Debye temperature: calculated and measured

B2 GdZn: calculated: DFT-r2SCAN 234 K | experiment: 108 K (CsCl type, 298 K, diffraction, X-ray Debye-Waller factors)
fluorite UO2: calculated: r²SCAN+U 393 K | experiment: 385 K (from elastic constants, elastic properties); 385.1 K (fluorite, 296 K, from elastic constants, Hill average of measured single-crystal constants)
cubic Yb2O3: calculated: DFT-r2SCAN 376 K | experiment: 384.9 K (Mn2O3 type, polycrystal, 298 K, from elastic constants); 385 K (polycrystal, from elastic constants, sonic resonance Young's and shear moduli)
A15 Mo3Ir: calculated: DFT-r2SCAN 405.5 K; PET-OMAD-S (machine-learned potential) 370.9 K; DFT-PBEsol 405.6 K | experiment: 452 K (calorimetric, specific heat)